[DFT-PBEsol] CsKNa2Se2 (P4mm, #99): calculated bandgap = 1.93 eV
[DFT-HSE06] Fr2ZnF5 (P4/mmm), +2% uniaxial strain along [110]: calculated bandgap = 0.00 eV
[DFT-PBEsol] CaLuRh2 (Cmmm): calculated bandgap = 0.00 eV
[DFT-HSE06] ordered Mg0.2Cd0.8O (I4/m, #87), +1% biaxial strain in the (100) plane: calculated bandgap = 1.30 eV
[vdW-DF-cx] YSbO4 (Cmmm, #65): calculated bandgap = 1.17 eV
[DFT (LDA)] Ca2PtAuP2 (P-6m2), +4.5% biaxial strain in the (001) plane: calculated bandgap = 0.00 eV
[DFT-r2SCAN] CaMg2NAs (P4/mmm, #123): calculated bandgap = 0.40 eV
[DFT-HSE06] Ti2Ta3VC4 (C2, #5): calculated bandgap = 0.00 eV
[DFT-PBEsol] AlBN2 (P-4m2): calculated bandgap = 2.92 eV
[DFT-HSE06] tin(IV) oxide (SnO2) (C2/m, #12): calculated bandgap = 3.17 eV [measured: SnO2 (phase not stated): band gap = 3.6 eV (bulk, approximate)]
[GW (G₀W₀@PBEsol)] CaBiAsO6 (P312): calculated bandgap = 3.36 eV
[WC] hafnium(IV) oxide (HfO2) (P4_2/nmc, #137), at 7.5 GPa: calculated bandgap = 4.56 eV [measured: HfO2 (phase not stated) at ambient pressure: band gap = 5.8 eV (approximate)]
[DD-RSH-CAM] cesium bisulfide (CsHS) (P2_1/m, #11), +1% biaxial strain in the (010) plane: calculated bandgap = 6.01 eV
[DFT-HSE06] BaYCuSe3 (Cmcm, #63): calculated bandgap = 1.84 eV
[SOGGA] TiReSeTe3 (P3m1, #156), on the lattice of TiZrSeTe3: calculated bandgap = 0.00 eV
[RS-DDH] CsKRb2Mg4P4 (I4mm, #107): calculated bandgap = 2.59 eV
[DFT-HSE06] CsKSn2O3 (C2): calculated bandgap = 2.16 eV
[HISS] NaLi3B2F10 (C2/m, #12), +1% biaxial strain in the (001) plane: calculated bandgap = 10.79 eV
[M08-HX] RbC2N2Br (C2/m, #12): calculated bandgap = 8.76 eV
[GW (G₀W₀@HSE06)] ZnCdSSe (Cm), at 1 GPa: calculated bandgap = 2.60 eV [measured: Cd0.5Zn0.5S0.5Se0.5 (wurtzite, P63mc): band gap = 2.43 eV (film, 300 K, optical transmission)]
[TASK] wurtzite boron monophosphide (P6_3mc, #186), -3% biaxial strain in the (0001) plane: calculated bandgap = 0.78 eV [measured: unstrained BP (adamantine, F-43m): band gap = 2.0 eV (300 K)]
[HSE12s] MgCdPbZnSe4 (I-4), +2% uniaxial strain along [110], other dimensions held: calculated bandgap = 1.92 eV
[DFT-HSE06] ordered GaAs0.4Sb0.6 (Imm2, #44): calculated bandgap = 0.67 eV
[PBE0] MgCd2ZnTe4 (R3m, #160): calculated bandgap = 2.38 eV